At the HSE level, ε-molybdenum trioxide shows a computed electronic band gap of 3.25 eV. When MoO3 (orthorhombic alpha-MoO3, Pnma) is measured, the band gap is 3.2 eV. According to HSE, LaLuB2O6 in P21/c has a computed electronic band gap of 7.00 eV. At the HSE06+D3 level, As3 Mg2 Rb3 Zn1 in Cmme shows a computed electronic band gap of 1.80 eV. At the HSE level, K1 Mn1 O12 Te1 Tl3 V2 in P1 shows a computed electronic band gap of 2.63 eV.